DFT results

| Compound | Symmetry | System | lab value | Theory | Remark | Mean high-frequency relative permittivity |
|---|---|---|---|---|---|---|
| ZnTe | F4̄3m, cubic | - | electronic permittivity 7.28 | DFT (PBEsol) | doubtful | 9.071 |
| Al₄Sb₃P | P4̄3m, cubic | +3% uniaxial strain along [111] | - | DFT (PBEsol) | doubtful | 11.70 |